Simulation summary

At the r2SCAN meta-GGA level, rhombohedral Ba2Cd(PO4)2 [R-3m, no. 166] shows a volume per atom of 14 Å³/atom.

According to r2SCAN meta-GGA, monoclinic Ba4Ni2Ir3In [P2/m, no. 10] has a volume per atom of 31 Å³/atom.

At the r2SCAN meta-GGA level, monoclinic Si9O4N6 [P2_1, no. 4] shows a volume per atom of 13 Å³/atom.

Experiment gives NaBiO3 (R-3) a volume of 14.31 Å³/atom (diffraction). According to r2SCANh, ilmenite NaBiO3 [R-3] has a volume per atom of 14 Å³/atom.

At the B3LYP level, tetragonal Zn8Be8TiGe15N32 [P-4, no. 81] shows a volume per atom of 11 Å³/atom.

According to r2SCAN meta-GGA, monoclinic FeRhSi2 [P2_1, no. 4] has a volume per atom of 12 Å³/atom.

According to r2SCAN+rVV10, tetragonal NaLi2Ti4Ga5 [P4/nmm, no. 129] has a volume per atom of 18 Å³/atom.

According to r2SCAN meta-GGA, tetragonal ordered Ge0.2Si0.8C [I-4, no. 82] has a volume per atom of 11 Å³/atom.

According to r2SCAN meta-GGA, rhombohedral Zr3Pb2C2 [R-3m, no. 166] has a volume per atom of 19 Å³/atom.

At the r2SCAN meta-GGA level, hexagonal LaAg35 [P-6m2, no. 187] shows a volume per atom of 18 Å³/atom.

According to r2SCAN meta-GGA, Ag7Ga6Te13 [C2] has a volume per atom of 31 Å³/atom.

According to r2SCAN+rVV10, InAl3Te6 [P1] has a volume per atom of 33 Å³/atom.

According to r2SCAN meta-GGA, Mg2PBr [R-3m] has a volume per atom of 22 Å³/atom.

At the r2SCAN meta-GGA level, cubic Ni6TlInN2 [Fm-3m, no. 225] shows a volume per atom of 11 Å³/atom.

According to r2SCAN meta-GGA, rhombohedral Zn8Co15ScS32 [R-3m, no. 166] has a volume per atom of 16 Å³/atom.

According to PBE0, BaSrYAlO5 [Ima2] has a volume per atom of 14 Å³/atom.

According to r2SCAN+D4, trigonal AlSi2Te [P-3m1, no. 164] has a volume per atom of 25 Å³/atom.

In the lab, RbClO4 (Pnma) shows a volume of 16.82 Å³/atom (diffraction). At the r2SCAN+rVV10 level, RbClO4 [P21/m] shows a volume per atom of 16 Å³/atom.

At the r2SCAN meta-GGA level, Ta3In2C2 [R-3m] shows a volume per atom of 15 Å³/atom.

At the r2SCAN+rVV10 level, triclinic PuO2(SO4) [P-1, no. 2] shows a volume per atom of 14 Å³/atom.

As measured, MgSiO3 (P21/c) has a volume of 10.39 Å³/atom (diffraction). According to r2SCAN meta-GGA, clinoenstatite (MgSiO3) [P21/c] has a volume per atom of 10 Å³/atom.

According to r2SCAN meta-GGA, hexagonal YZr2NbSnC3 [P6_3mc, no. 186] has a volume per atom of 16 Å³/atom.

According to r2SCAN+rVV10, cubic AgRh2Se4 [Fd-3m, no. 227] has a volume per atom of 21 Å³/atom.

At the r2SCAN+rVV10 level, orthorhombic KBaAgGeTe4 [I222, no. 23] shows a volume per atom of 32 Å³/atom.